Computed values

Task: estimate the HSE06@PBE result for a trigonal GaAl2As3(11-20) slab (P3m1) (10.0 Å slab).
Answer: valence band maximum below the vacuum level 5.60 eV

Task: estimate the SCAN result for a film, in (001) orientation, of AgCl (silver chloride) (~11 Å thick, outermost Ag replaced by Li).
Answer: valence band maximum below the vacuum level 5.68 eV

Q: What does LDA give for a two-dimensional structure of rhombohedral BiSbTe2Se (R3m) (3-layer stack) (remark: doubtful)?
A: The valence band maximum below the vacuum level is 5.62 eV.

Q: What does LDA give for the (001) face of monoclinic Ta2O5 (tantalum pentoxide) (C2/m) (13.8 Å slab)?
A: The valence band maximum below the vacuum level is 6.73 eV.

Q: What does PBE give for a monoclinic GeSiN2O(001) slab (P21) (9.7 Å slab)?
A: The valence band maximum below the vacuum level is 6.44 eV.

Task: estimate the HSE06@PBE result for a film, in (100) orientation, of ZrO2 (zirconia) (~9 Å thick, outermost Zr replaced by Hf).
Answer: valence band maximum below the vacuum level 6.34 eV

Task: estimate the PBE result for the (001) face of titanium dioxide(B) (C2/m) (18.8 Å slab).
Answer: valence band maximum below the vacuum level 6.95 eV
When TiO2 (P42/mnm) is measured, the ionisation energy is 7.36 eV (single crystal, (001) face, photoelectron spectroscopy).

Q: What does SCAN give for a tetragonal PbSnSe2(100) slab (P4/nmm) (8.7 Å slab)?
A: The valence band maximum below the vacuum level is 4.63 eV.